{"compound": "cubic HfSi (hafnium monosilicide)", "space_group": "Fm-3m", "experimental value": "HfSi (Pnma): volume 16.97 Å³/atom (diffraction)", "method": "r2SCAN", "average volume per atom [Å^3/atom]": 19.1}
{"compound": "Gd3AlO", "space_group": "P-4m2", "system": "at 6 GPa", "method": "SevenNet-0 (machine-learned potential)", "average volume per atom [Å^3/atom]": 20.8}
{"compound": "tetragonal Ba4Rh2AgAuN2", "space_group": "P4/mmm", "system": "P4/mmm order with 0% unlike pairs", "method": "r2SCAN", "average volume per atom [Å^3/atom]": 25.1}
{"compound": "WIrCu", "space_group": "I4mm", "method": "vdW-DF-cx", "average volume per atom [Å^3/atom]": 14.0}
{"compound": "monoclinic SnGeSeTe", "space_group": "Pm", "method": "rev-vdW-DF2", "average volume per atom [Å^3/atom]": 27.8}
{"compound": "trigonal NaBa3Ta2O9", "space_group": "P-3m1", "method": "r2SCAN", "average volume per atom [Å^3/atom]": 14.6}
{"compound": "Pb3Nb2HfO9", "space_group": "P-3m1", "method": "PBEsol", "average volume per atom [Å^3/atom]": 13.4}
{"compound": "In4B3P7", "space_group": "Imm2", "system": "at 12 GPa", "method": "PET-OMat-S (machine-learned potential)", "average volume per atom [Å^3/atom]": 17.0}
{"compound": "cubic Ba6SnO8", "space_group": "Fm-3m", "method": "rigid-ion Morse (force field)", "average volume per atom [Å^3/atom]": 20.9}
{"compound": "monoclinic Pb5Se2I6", "space_group": "C2/m", "method": "r2SCAN+rVV10", "average volume per atom [Å^3/atom]": 37.1}
{"compound": "trigonal Ni2Pd4Cu3In3", "space_group": "P3m1", "system": "at 3 GPa", "method": "PBEsol", "average volume per atom [Å^3/atom]": 14.1}
{"compound": "CrAu2", "space_group": "I4/mmm", "method": "PBEsol", "average volume per atom [Å^3/atom]": 16.2}